First-principles data

Ru2 Ta1 Ti1 (space group P4/mmm), +2% uniaxial strain parallel to [001] by PET-OMat-S (machine-learned potential) => volume 15 Å³ per atom
Ga1 O3 Sc1 (space group R3c) by PBE => volume 11 Å³ per atom
In1 O7 Sc1 Si1 Ti1 (space group P1) by LDA => volume 12 Å³ per atom
Fe1 Ni6 Pt1 (space group Cmcm), -0.75% equibiaxial strain in (010) by PET-OMat-S (machine-learned potential) => volume 11 Å³ per atom
Co1 Se1 (space group P6_3/mmc), under 8 GPa pressure by PBEsol => volume 13 Å³ per atom; vs experiment: Co1 Se1 (P63/mmc) at ambient pressure: volume 15.12 Å³/atom (diffraction)
MnSe (space group P63/mmc) by PBEsol => volume 18 Å³ per atom; vs experiment: MnSe (P63mc): volume 24.70 Å³/atom (diffraction)
half-Heusler TiPtGe (space group F-43m), +1.6% uniaxial strain along [001] by PET-OMAD-S (machine-learned potential) => volume 17 Å³ per atom
Au (space group Fm-3m) by r²SCAN => volume 18 Å³ per atom; vs experiment: volume 16.96 Å³/atom (diffraction)
Ag3 Cu3 Sn2 (space group Pm) by PBEsol => volume 16 Å³ per atom
zhangpeishanite (BaFCl), +2.4% equibiaxial strain in (001) by PBE+D3(BJ) => volume 24 Å³ per atom; vs experiment: unstrained BaFCl (P4/nmm): volume 23.56 Å³/atom (diffraction)
NbZn2 (space group Fd-3m) by PBEsol => volume 14 Å³ per atom; vs experiment: NbZn2 (P63/mmc): volume 15.02 Å³/atom (diffraction)
Cu5 Pd1 Sn2 (space group Pm), +0.5% uniaxial strain parallel to [100] by SevenNet-0 (machine-learned potential) => volume 15 Å³ per atom
Pb2ZrSnO6 (space group Cm), +1.2% biaxial strain in the (001) plane by SevenNet-0+D3(BJ) (machine-learned potential) => volume 15 Å³ per atom
Sr (space group P6_3/mmc) by LDA => volume 49 Å³ per atom; vs experiment: Sr (Fm-3m): volume 56.32 Å³/atom (diffraction)
Al1 In1 N3 Sc1 (space group P3m1), -0.5% equibiaxial strain in (0001) by WC => volume 11 Å³ per atom
Al2 As1 P1 (space group R3m), +1.5% equibiaxial strain in (11-20) by PBE => volume 23 Å³ per atom
Ba2 O6 Sn1 Zr1 (space group P4/mmm) by WC => volume 14 Å³ per atom
TiNb2TaC4 (space group P2/m), +4.5% uniaxial strain along [100] by PBE => volume 11 Å³ per atom
C2 Ge2 Si3 Sn1 (space group Cm) by GFN1-xTB (tight binding) => volume 16 Å³ per atom
Fe1 Ni5 (space group P-3m1), +1.2% uniaxial strain parallel to [0001] by PET-OMat-S (machine-learned potential) => volume 11 Å³ per atom
InGaS2 (space group P-3m1) by PBE+D3 => volume 24 Å³ per atom
Sc4InN5 (space group I4/m) by PET-OMat-S+D3(BJ) (machine-learned potential) => volume 12 Å³ per atom
Co1 Mn1 Ni1 (space group P3m1), +1.5% equibiaxial strain in (0001) by MEAM (force field) => volume 12 Å³ per atom
Sn3Si7C2 (space group P3m1), at 8 GPa by PET-OMAD-S (machine-learned potential) => volume 19 Å³ per atom